1. sulvanite-type copper tantalum selenide in P-43m, uniaxial [111] strain of +2.4%: PBE0 calculated E<sub>gap</sub> 3.2 eV [experiment: unstrained Cu3TaSe4 (P-43m): band gap = 2.36 eV (powder, optical measurement)]
2. In<sub>2</sub>GaP<sub>3</sub> in Cmc2<sub>1</sub>: PBE0@PBE calculated smallest direct gap 2.230 eV
3. Ba<sub>2</sub>H<sub>3</sub>NO<sub>6</sub> in P-62m: PBE+D3(BJ) conduction-band effective mass 3.76 m₀
4. Pd2Pb in P63/mmc: PET-MAD-S 1.6 (machine-learned potential) ΔH<sub>f</sub> -0.2 eV/atom
5. Ca<sub>2</sub>ZrNbO<sub>6</sub> in I4/m: r2SCAN ΔH<sub>f</sub> -3.2 eV/atom
6. ordered In<sub>0.75</sub>Ga<sub>1.25</sub>NAs in P3m1, uniaxial [1-100] strain of -1.5%: PBE unit-cell parameter a 3.715 Å, unit cell dimension c 25.22 Å, crystallographic density D<sub>x</sub> 5.719 g cm⁻³, avg. NN distance r<sub>NN</sub> 2.224 Å, shortest In–neighbor distance in the first coordination shell 2.169 Å, distance from In to its farthest first-shell neighbor 2.618 Å
7. Cr<sub>2</sub>Sn<sub>2</sub>O<sub>7</sub> in I4<sub>1</sub>/amd: PBE+U unit-cell parameter a 7.153 Å, unit cell dimension c 10.12 Å
8. zirconium disulfide in Fm-3m: optB88-vdW elastic constant C<sub>11</sub> 213.0 GPa, elastic constant C<sub>12</sub> 54.27 GPa, elastic constant C<sub>44</sub> -6.83 GPa
9. Ga<sub>5</sub>InAs<sub>6</sub> in P3m1: PBEsol volume 24 Å^3/atom
10. Pb<sub>2</sub>HfSnO<sub>6</sub> in I4mm: MACE-MPA-0 (machine-learned potential) ΔE relative to the Pmm2 configuration -6.845 meV per atom
11. CdSnO3 in Pnma: MACE-MPA-0 (machine-learned potential) energy difference ΔE with respect to the R3m phase -205.2 meV per atom
12. trigonal selenium, under an applied pressure of 1.5 GPa: RPBE+D3 volume 25 Å^3/atom [experiment: Se (P3121) at ambient pressure: volume = 27.26 Å³/atom (diffraction)]
13. NbZr<sub>2</sub>TiO<sub>8</sub> in I-4: WC (remark: doubtful) electronic density of states near the Fermi level (within about 0.4 eV) 0.373 states/eV per atom
14. NaLi2Bi3S6 in C2/m, +3% biaxial strain in the (010) plane, other dimensions held: HSE06 calculated smallest direct gap 2.171 eV
15. MoSSe in P-3m1, uniaxial [0001] strain of +1.5%: LDA strain energy 0.352 meV per atom, uniaxial tensile stress (negative in compression) 0.690 GPa
16. CsInCl4 in P42/nmc, at 8 GPa: PBE calculated smallest direct gap 3.523 eV
17. ordered Sn<sub>0.5</sub>Ge<sub>0.5</sub>O<sub>2</sub> in Cmmm: LAK calculated smallest direct gap 2.005 eV
18. ordered In<sub>0.5</sub>Ga<sub>0.5</sub>P<sub>0.5</sub>Sb<sub>0.5</sub> in Pmm2: PBEsol Debye temperature from elastic wave velocities 265.9 K
19. ordered MgSn<sub>0.5</sub>Si<sub>0.5</sub>O<sub>3</sub> in R3, under biaxial strain of -1.5% in the (0001) plane: PBE (remark: without LO-TO splitting) ω<sub>max</sub>(Γ) 694 cm-1
20. ordered Ga<sub>0.5</sub>In<sub>0.5</sub>N in P4/mmm: PET-OMat-S (machine-learned potential) elastic constant C<sub>44</sub> 142.6 GPa
21. LaLuY<sub>2</sub>O<sub>6</sub> in I-42m: HSE03 calculated E<sub>gap</sub> 4.0 eV
22. ordered CsSn<sub>0.5</sub>Ge<sub>0.5</sub>Br<sub>1.5</sub>Cl<sub>1.5</sub> in Pmmm, under biaxial strain of -3% in the (001) plane: PBEsol (remark: doubtful) strain energy 14.02 meV per atom
23. InAlO<sub>3</sub> in Pm-3m, at the lattice parameters of LaAlO<sub>3</sub>: LDA electronic density of states near the Fermi level (within about 0.2 eV) 0.316 states/eV per atom
24. MoNiSi2 in Pmn21: PET-OMat-S (machine-learned potential) ΔH<sub>f</sub> -0.3 eV/atom
25. Ga<sub>2</sub>B<sub>3</sub>N<sub>3</sub>As<sub>2</sub> in Cm, under an applied pressure of 4 GPa: PBE calculated E<sub>gap</sub> 0.5 eV
26. ordered Mg<sub>0.5</sub>Zn<sub>0.5</sub>O in P-4m2: PBE ΔH<sub>f</sub> -2.1 eV/atom
27. Ba<sub>2</sub>SrPBi in P4/mmm: LDA volume 36 Å^3/atom
28. ordered CuAl<sub>0.5</sub>Ga<sub>0.5</sub>O<sub>2</sub> in P-3m1, under biaxial strain of -2.4% in the (10-10) plane: PBE conduction-band effective mass 0.57 m₀
29. GaAlO<sub>3</sub> in Pm-3m: PBEsol volume 10 Å^3/atom
30. Au<sub>2</sub>In in P6<sub>3</sub>/mmc: PET-MAD-S 1.6 (machine-learned potential) volume 19 Å^3/atom
31. Cd<sub>5</sub>Pb<sub>3</sub>Te<sub>8</sub> in Cm: HSE03 calculated smallest direct gap 1.632 eV
32. Ge2Si3 in C2/m, -2% biaxial strain in the (001) plane: PBEsol volume 21 Å^3/atom